LAO (LaAlO3) (R-3, No. 148) by r2SCAN meta-GGA → compression modulus 148 GPa; vs expt.: LaAlO3 (rhombohedral perovskite, R-3c): bulk modulus = 177 GPa (XRD)